DFT results

trigonal MnAg2I6O18 in P3, #143 | PBE+U | largest atomic spin magnetic moment: 3.170 Bohr magnetons
tetragonal lithium cobalt niobium oxide (LiCoNbO4) in P4322, #95 | DFT-r2SCAN | largest atomic spin magnetic moment: 2.552 Bohr magnetons
calcite-type FeBO3 in R-3c, +1.6% uniaxial strain along [0001], other dimensions held | DFT-r2SCAN (remark: not the ground state) | largest atomic spin magnetic moment: 4.213 Bohr magnetons | strain energy: 1.446 meV atom⁻¹ | σ (uniaxial, tension positive): 3.793 GPa [expt.: unstrained FeBO3 (R-3c): ordered moment 4.7 μB (for Fe, at 77 K)]
hexagonal calcium cobalt boride (Ca3Co13B2) in P6/mmm, #191 | DFT-PBE | largest atomic spin magnetic moment: 1.740 Bohr magnetons